First-principles data

## AgAuPS3 [C2]
r²SCAN+D4 results
calculated band gap: 1.19 eV

## BiCuO$_{2}$ [P2$_{1}$/m]
hybrid DFT (HSE06) results
calculated band gap: 1.81 eV

## UO$_{2}$Cl$_{2}$ [Pnma]
hybrid DFT (HSE06) results
calculated band gap: 3.43 eV

## Cr2O3F [P1]
r²SCAN+U results
calculated band gap: 0.00 eV

## Cu2FeVO4 [C2/m]
r²SCAN+U results
calculated band gap: 0.77 eV

## GeNCl [P3m1]
hybrid DFT (HSE06) results
calculated band gap: 1.86 eV

## Ag$_{2}$CdO$_{4}$ [Pbcm]
hybrid DFT (HSE06) results
calculated band gap: 1.57 eV

## Sc$_{3}$Cl$_{4}$ [P2$_{1}$/m]
hybrid DFT (HSE06) results
calculated band gap: 0.40 eV

## Ba2LaTaO6 [P21/c]
hybrid DFT (HSE06) results
calculated band gap: 5.12 eV

## Ni$_{2}$Zr$_{3}$Ta$_{2}$O$_{13}$ [Cm]
DFT-PBE results
calculated band gap: 0.00 eV

## BaGeTeO$_{6}$ [P$\bar{6}$c2]
r²SCAN+rVV10 results
calculated band gap: 3.87 eV

## HfGe$_{2}$O$_{6}$ [P$\bar{3}$1m]
hybrid DFT (HSE06) results
calculated band gap: 5.84 eV

## α-cristobalite SiO2 [P41212]
GW (G₀W₀@r²SCAN) results
calculated band gap: 9.60 eV
measured: SiO2 (amorphous, fused silica): band gap 8.9 eV

## Y$_{3}$Rh$_{2}$Si$_{3}$ [Cmcm]
DFT (r2SCAN) results
calculated band gap: 0.00 eV

## KSiN2H [Cmce]
r²SCAN+rVV10 results
calculated band gap: 3.23 eV

## Th$_{2}$AsON [P3m1]
r²SCANh results
calculated band gap: 1.66 eV

## Mn2FeOF5 [Cm]
r²SCAN+rVV10 results
calculated band gap: 0.98 eV

## La2AgGaO6 [R-3]
DFT (r2SCAN) results
calculated band gap: 0.55 eV

## CNCl [Pmmn]
DFT (r2SCAN) results
calculated band gap: 6.38 eV

## mercury titanium iodide Hg2TiI6 [P-1, #2]
hybrid DFT (HSE06) results
calculated band gap: 1.41 eV

## K$_{2}$SbBr$_{6}$ [P2$_{1}$/c]
r²SCAN+rVV10 results
calculated band gap: 0.00 eV

## Tl5Se2Br [I4/mcm]
HSE06+D3 results
calculated band gap: 0.34 eV

## LiMn2Ge2 [I4/mmm]
DFT (r2SCAN) results
calculated band gap: 0.00 eV

## Bi2SnTe4 [R-3m]
hybrid DFT (HSE06) results
calculated band gap: 0.83 eV

## Rb2LiLaBi2 [P-4m2]
hybrid DFT (HSE06) results
calculated band gap: 1.43 eV

## Sr$_{4}$CrOsTc$_{2}$O$_{12}$ [P2$_{1}$]
DFT (r2SCAN) results
calculated band gap: 0.88 eV

## Sr$_{2}$HfGeO$_{6}$ [C2/m]
r²SCAN+rVV10 results
calculated band gap: 5.32 eV

## CaHfF$_{6}$ [Fm$\bar{3}$m]
hybrid DFT (HSE06) results
calculated band gap: 9.53 eV

## Tl$_{4}$InAs$_{3}$ [P1], spin-paired calculation
r²SCAN+rVV10 results
calculated band gap: 0.00 eV

## Cs$_{2}$CuAuBr$_{6}$ [P4$_{2}$/mnm]
hybrid DFT (HSE06) results
calculated band gap: 0.95 eV

## KAuSe [Cmcm]
HSE06+D3 results
calculated band gap: 2.72 eV

## layered perovskite RbLaTa$_{2}$O$_{7}$
hybrid DFT (HSE06) results
calculated band gap: 3.85 eV
measured: optical gap 3.88 eV (roughly, at an unstated temperature, from a Tauc plot, on a powder)